According to DFT-r2SCAN, Ru2PtNi (No. 25) has a unit-cell edge length a of 2.685 Å, a b-axis length of 3.704 Å, a unit-cell edge length c of 5.336 Å, a density ρ of 14.27 g cm⁻³ and a mean nearest-neighbour (NN) spacing of 2.575 Å. According to DFT-r2SCAN, ZrPtPdIn (F-43m) has a unit-cell edge length a of 6.593 Å, a density ρ of 11.77 g cm⁻³ and a mean nearest-neighbour (NN) spacing of 2.855 Å. At the rVV10 level, selenium dioxide (SeO2) (No. 15) shows a unit-cell edge length a of 6.755 Å, a b-axis length of 5.504 Å, a unit-cell edge length c of 5.118 Å, a density ρ of 3.933 g cm⁻³, a mean nearest-neighbour (NN) spacing of 1.781 Å and a β (conventional cell) of 99.96 deg. Measurements on SeO2 (selenolite, tetragonal, P42/mbc) find a density of 4.161 g/cm³ (299 K, X-ray diffraction). At the DFT-r2SCAN level, chalcopyrite CuBS2 shows a unit-cell edge length a of 4.987 Å, a unit-cell edge length c of 9.043 Å, a density ρ of 4.089 g cm⁻³ and a mean nearest-neighbour (NN) spacing of 2.027 Å. Experimentally, it has a = 5.044, c = 8.947 Å (powder X-ray diffraction). According to DFT-r2SCAN, HgZnSSe (No. 160) (biaxial ε∥ = -0.5%, (0001) plane) has a unit-cell edge length a of 4.050 Å, a unit-cell edge length c of 40.81 Å, a density ρ of 6.481 g cm⁻³, a mean nearest-neighbour (NN) spacing of 2.467 Å, a min. Hg–1NN distance of 2.506 Å and a first-shell Hg bond distance (max.) of 2.625 Å. At the DFT-r2SCAN level, SrHOI (No. 186) (external pressure of 3 GPa) shows a unit-cell edge length a of 4.174 Å, a unit-cell edge length c of 11.21 Å, a density ρ of 4.547 g cm⁻³, a mean nearest-neighbour (NN) spacing of 1.851 Å, a min. O–1NN distance of 0.968 Å and a first-shell O bond distance (max.) of 0.968 Å. According to DFT-r2SCAN, In2Te (No. 166) has a unit-cell edge length a of 4.319 Å, a unit-cell edge length c of 34.81 Å, a density ρ of 6.329 g cm⁻³, a mean nearest-neighbour (NN) spacing of 3.111 Å, a min. In–1NN distance of 3.076 Å and a first-shell In bond distance (max.) of 3.256 Å. Experimentally, In2Te (phase not stated) has a density of 6.47 g/cm³. At the DFT-r2SCAN level, Zn3TeS2 (No. 24) (biaxial ε∥ = +1%, (001) plane) shows a unit-cell edge length a of 4.040 Å, a b-axis length of 6.790 Å, a unit-cell edge length c of 17.93 Å, a density ρ of 5.236 g cm⁻³, a mean nearest-neighbour (NN) spacing of 2.444 Å and a min. Zn–1NN distance of 2.392 Å. At the DFT-r2SCAN level, ordered TaW0.5Mo0.5 (No. 123) shows a unit-cell edge length a of 3.219 Å, a unit-cell edge length c of 6.446 Å, a density ρ of 15.95 g cm⁻³, a mean nearest-neighbour (NN) spacing of 2.787 Å and a mean Ta–neighbor distance (8 nearest neighbors) of 2.789 Å. At the DFT-HSE06 level, K2Li4AsSb (No. 25) shows a unit-cell edge length a of 4.593 Å, a b-axis length of 6.880 Å, a unit-cell edge length c of 6.436 Å, a density ρ of 2.471 g cm⁻³ and a mean nearest-neighbour (NN) spacing of 2.805 Å. At the DFT-r2SCAN level, InAl2Sb3 (Imm2) shows a unit-cell edge length a of 4.453 Å, a b-axis length of 13.35 Å, a unit-cell edge length c of 6.298 Å, a density ρ of 4.736 g cm⁻³ and a mean nearest-neighbour (NN) spacing of 2.695 Å. At the DFT-r2SCAN level, ZnMoN2 (No. 194) (biaxial ε∥ = +1%, (0001) plane) shows a unit-cell edge length a of 2.938 Å, a unit-cell edge length c of 10.66 Å, a density ρ of 7.889 g cm⁻³, a mean nearest-neighbour (NN) spacing of 2.143 Å, a min. Mo–1NN distance of 2.129 Å and a first-shell Mo bond distance (max.) of 2.129 Å. According to DFT-PBEsol, ordered In0.5Ga0.5P (No. 156) (external pressure of 1.5 GPa) has a unit-cell edge length a of 3.958 Å, a unit-cell edge length c of 6.557 Å, a density ρ of 4.601 g cm⁻³, a mean nearest-neighbour (NN) spacing of 2.390 Å, a min. In–1NN distance of 2.478 Å and a first-shell In bond distance (max.) of 2.527 Å. At the DFT-HSE06 level, Zn2GeTe4 (No. 121) shows a unit-cell edge length a of 6.161 Å, a unit-cell edge length c of 11.56 Å, a density ρ of 5.404 g cm⁻³, a mean nearest-neighbour (NN) spacing of 2.619 Å, a min. Zn–1NN distance of 2.665 Å and a first-shell Zn bond distance (max.) of 2.665 Å. According to DFT-r2SCAN, Sc2HfIr2 (No. 164) has a unit-cell edge length a of 4.469 Å, a unit-cell edge length c of 5.694 Å, a density ρ of 11.00 g cm⁻³ and a mean nearest-neighbour (NN) spacing of 2.757 Å. At the DFT-r2SCAN level, CsKZnO2 (I4mm) shows a unit-cell edge length a of 4.189 Å, a unit-cell edge length c of 13.61 Å, a density ρ of 3.746 g cm⁻³, a mean nearest-neighbour (NN) spacing of 2.177 Å and a mean Cs–neighbor distance (5 nearest neighbors) of 2.968 Å. According to DFT-r2SCAN, Zr3PtPd2Al3 (P-62m) has a unit-cell edge length a of 6.865 Å, a unit-cell edge length c of 3.912 Å, a density ρ of 7.931 g cm⁻³ and a mean nearest-neighbour (NN) spacing of 2.679 Å. At the DFT-r2SCAN level, Ta3Nb4 (No. 139) (biaxial ε∥ = +0.75%, (110) plane) shows a unit-cell edge length a of 3.302 Å, a unit-cell edge length c of 23.27 Å, a density ρ of 11.97 g cm⁻³, a mean nearest-neighbour (NN) spacing of 2.846 Å, a min. Nb–1NN distance of 2.839 Å and a first-shell Nb bond distance (max.) of 2.889 Å. According to r2SCAN+D3(BJ), 4H-tin disulfide (No. 186) (biaxial ε∥ = +1%, (0001) plane) has a unit-cell edge length a of 3.695 Å, a unit-cell edge length c of 11.80 Å, a density ρ of 4.353 g cm⁻³, a mean nearest-neighbour (NN) spacing of 2.579 Å, a min. S–1NN distance of 2.578 Å and a first-shell S bond distance (max.) of 2.579 Å. Measurements on unstrained SnS2 (4H, P63mc) find a = 3.645 Å. Measurements on unstrained SnS2 (P-3m1) find a density of 4.5 g/cm³ (288 to 298 K). At the DFT-r2SCAN level, ZrCuSn (P63mc) (+1.5% biaxial strain in the (0001) plane) shows a unit-cell edge length a of 4.521 Å, a unit-cell edge length c of 6.476 Å, a density ρ of 7.923 g cm⁻³, a mean nearest-neighbour (NN) spacing of 2.725 Å, a min. Cu–1NN distance of 2.649 Å and a first-shell Cu bond distance (max.) of 2.876 Å. At the DFT-r2SCAN level, lanthanum oxyselenide (La2O2Se) (No. 139) shows a unit-cell edge length a of 4.020 Å, a unit-cell edge length c of 12.77 Å, a density ρ of 6.260 g cm⁻³, a mean nearest-neighbour (NN) spacing of 2.580 Å, a min. Se–1NN distance of 3.446 Å and a first-shell Se bond distance (max.) of 4.434 Å. At the DFT-r2SCAN level, sodium peroxide (NaO) (No. 194) (external pressure of 1.5 GPa) shows a unit-cell edge length a of 3.656 Å, a unit-cell edge length c of 8.197 Å, a density ρ of 2.730 g cm⁻³, a mean nearest-neighbour (NN) spacing of 1.952 Å, a min. O–1NN distance of 1.547 Å and a first-shell O bond distance (max.) of 1.547 Å. When NaO (P-62m) at ambient pressure is measured, the density is 2.55 g/cm³ (293 K). At the DFT-r2SCAN level, stannite Cu2HgSiTe4 (I-42m) shows a unit-cell edge length a of 6.152 Å, a unit-cell edge length c of 11.84 Å, a density ρ of 6.417 g cm⁻³ and a mean nearest-neighbour (NN) spacing of 2.596 Å. In the lab, it shows a = 6.092, c = 11.831 Å (tetragonal) and a density of 6.5416 g/cm³ (tetragonal, calculated from X-ray cell). At the DFT-r2SCAN level, CaMg5Se6 (C2/m) (at 2 GPa) shows a unit-cell edge length a of 6.737 Å, a b-axis length of 11.67 Å, a unit-cell edge length c of 6.733 Å, a density ρ of 4.227 g cm⁻³, a mean nearest-neighbour (NN) spacing of 2.688 Å and a min. Mg–1NN distance of 2.646 Å. According to r2SCAN+rVV10, TiHfSSe3 (No. 156) (external pressure of 0.5 GPa) has a unit-cell edge length a of 3.615 Å, a unit-cell edge length c of 12.01 Å, a density ρ of 6.052 g cm⁻³, a mean nearest-neighbour (NN) spacing of 2.566 Å, a min. Se–1NN distance of 2.564 Å and a first-shell Se bond distance (max.) of 2.651 Å. According to DFT-r2SCAN, TiVCSi (No. 164) has a unit-cell edge length a of 2.995 Å, a unit-cell edge length c of 12.36 Å, a density ρ of 4.804 g cm⁻³ and a mean nearest-neighbour (NN) spacing of 2.190 Å. According to DFT-r2SCAN, AlN (F-43m) (at 1.5 GPa) has a unit-cell edge length a of 4.357 Å, a density ρ of 3.292 g cm⁻³, a mean nearest-neighbour (NN) spacing of 1.887 Å, a min. N–1NN distance of 1.887 Å, a first-shell N bond distance (max.) of 1.887 Å and a relative volume variation of -0.695 %. Experimentally, AlN (wurtzite, P63mc) at ambient pressure has a density of 3.26 g/cm³ (300 K). Experimentally, AlN (zincblende, F-43m) at ambient pressure has a = 4.38 Å (298 K). At the DFT-r2SCAN level, tellurium dioxide (TeO2) (No. 43) (biaxial ε∥ = +2%, (001) plane) shows a unit-cell edge length a of 8.371 Å, a b-axis length of 10.60 Å, a unit-cell edge length c of 4.416 Å, a density ρ of 5.413 g cm⁻³, a mean nearest-neighbour (NN) spacing of 1.883 Å and a min. Te–1NN distance of 1.883 Å. Experiment gives unstrained TeO2 (paratellurite, P41212) a density of 6 g/cm³ (293 K). According to DFT-r2SCAN, Ag2HgGeS2Te2 (No. 5) ([010] axis strained uniaxially by -4.5%) has a unit-cell edge length a of 13.64 Å, a b-axis length of 5.705 Å, a unit-cell edge length c of 6.072 Å, a density ρ of 6.245 g cm⁻³, a mean nearest-neighbour (NN) spacing of 2.458 Å and a min. Te–1NN distance of 2.611 Å. According to DFT-r2SCAN, LaPtSn (No. 187) has a unit-cell edge length a of 4.695 Å, a unit-cell edge length c of 3.941 Å, a density ρ of 9.990 g cm⁻³, a mean nearest-neighbour (NN) spacing of 2.924 Å, a min. Pt–1NN distance of 2.711 Å and a first-shell Pt bond distance (max.) of 2.711 Å. According to DFT-r2SCAN, Al3As2Sb (No. 119) (external pressure of 4 GPa) has a unit-cell edge length a of 4.064 Å, a unit-cell edge length c of 17.21 Å, a density ρ of 4.119 g cm⁻³, a mean nearest-neighbour (NN) spacing of 2.465 Å, a min. As–1NN distance of 2.440 Å and a first-shell As bond distance (max.) of 2.443 Å. At the DFT-r2SCAN level, ordered Sc0.5Al0.5N (No. 115) (external pressure of 4 GPa) shows a unit-cell edge length a of 3.236 Å, a unit-cell edge length c of 4.631 Å, a density ρ of 3.422 g cm⁻³, a mean nearest-neighbour (NN) spacing of 1.954 Å, a min. Sc–1NN distance of 2.069 Å and a first-shell Sc bond distance (max.) of 2.069 Å.